Simulation summary

Compound, Symmetry, observed, Theory, Volume per atom [A^3/atom]
hexagonal YAlO3, P63/mmc, volume = 12.34 Å³/atom (diffraction), revPBE+D3, 11.8
Pd₂Ga, Pnma, volume = 14.54 Å³/atom (diffraction), r²SCAN+D3, 14.3